Calculated properties

hexagonal CrH (space group P63/mmc) / AM05 / net moment: 0.00 μB per atom
V2CAs MAX phase / rVV10 / net moment: 0.00 μB per atom
spinel CuRh2S4 (space group Fd-3m) / HSE06 / net moment: 0.10 μB per atom
kagome-staircase nickel orthovanadate / revPBE+D3 (remark: D3 may have made this false; in its own antiferromagnetic order) / net moment: 0.00 μB per atom
EuB6 (space group Pm-3m) / BEEF-vdW / net moment: 0.98 μB per atom [lab value: net moment = 1 μB/atom]
molybdenum tribromide (MoBr3) (space group Pmmn, orthorhombic) / rev-vdW-DF2 (remark: in its own antiferromagnetic order) / net moment: 0.00 μB per atom
TiAu2 (space group I4/mmm, tetragonal) / HSE06+D3 (remark: in its own antiferromagnetic order) / net moment: 0.00 μB per atom
Cr5B3 (space group I4/mcm) / r2SCAN+rVV10 / net moment: 0.00 μB per atom
EuZn2P2 (space group P-3m1, trigonal) / vdW-DF3-opt2 / net moment: 1.40 μB per atom [lab value: saturation moment per atom = 1.4 μB (trigonal anti-La2O3 (CaAl2Si2) type, single crystal, in a saturating field, magnetisation versus field)]
Fe2MnSi (space group Fm-3m, cubic) / r2SCAN (remark: in its own antiferromagnetic order) / net moment: 0.00 μB per atom [lab value: saturation moment per atom = 0.583 μB (L2_1)]
B2 ZrRu / B3LYP / net moment: 0.00 μB per atom
erbium orthoferrite (ErFeO3) (space group Pnma, orthorhombic) / PBE+D3 (remark: in its own antiferromagnetic order; 4f moments left out) / net moment: 0.00 μB per atom